First-principles data

According to PET-OMat-S (machine-learned potential), neutral silicon on the carbon site (site 5 of 6) in trigonal SnSi5C6 in P3m1 (36-atom cell, from the pure elements) has an E_f of 2.2 eV.
At the PBE+D3(BJ) level, a freestanding sheet of 3R-niobium(IV) selenide (2 layers) (remark: doubtful: the result may have an error that comes from the set-up or the analysis) shows a WF of 5.5 eV. As measured, NbSe2 (P63/mmc) has a work function of 5.9 eV.
According to PBEsol, the (10-10) surface of Pb3SeTe2 in P-3m1 (15.5 Å film) has a ⟨dNN⟩ of 3.013 Å, a film thickness (nucleus to nucleus) of 14.34 Å and a shortest interatomic distance of 2.847 Å.
According to PBE, cubic Cu4ZrPd3 in Im-3m (remark: doubtful: it includes the strain energy of another functional's geometry) has a CuZr–CuPd mixing energy (Pm-3m endmembers as reference) of -45.30 meV atom⁻¹.
According to r2SCAN+SOC, the neutral aluminum vacancy (next to 2 Cu and 5 Pt) in rhombohedral Pt3CuAl4 in R3 (32-atom cell, from the pure elements) (remark: doubtful: it includes the strain energy of another functional's geometry) has an E_f of 1.6 eV.
According to PBEsol, the tetragonal titanium diantimonide(101) surface in I4/mcm (10.8 Å film) has an E_surf of 1.1 J m-2.
According to PBE, Sc3In2GaN6 in C2/m (remark: doubtful: it includes the strain energy of another functional's geometry) has a ΔEf of -0.8 eV atom⁻¹.
At the TPSS level, rhombohedral ordered In0.5Al1.5O3 in R3 shows a theoretical width of the largest electronic gap close to EF of 3.837 eV and a theoretical HOMO-LUMO energy gap ΔEHL of 3.837 eV.
At the PBE level, an indium dopant on a molybdenum site in tetragonal MoSiC2 in P-4m2 (1 in 8) shows a density of states within about 0.4 eV of the Fermi energy of 0.582 states/eV per atom.
According to optB88-vdW, hexagonal Cs3NbAl2C3 in P-62m has a ΔEf of 0.2 eV atom⁻¹.
At the LDA level, an iron dopant on a gallium site in trigonal GaAlNP in P3m1 (1 in 9) (remark: doubtful: it includes the strain energy of another functional's geometry) shows an energy of substitution of 1.7 eV.
At the PBE level, the (100) surface of Co2NiAl in I4/mmm (3.6 Å film) shows a density of states within about 0.2 eV of the Fermi energy of 1.018 states/eV per atom, an electron spin polarization in an energy window around EF of -55.63 % and a maximum atom-resolved spin moment of 1.519 Bohr magnetons.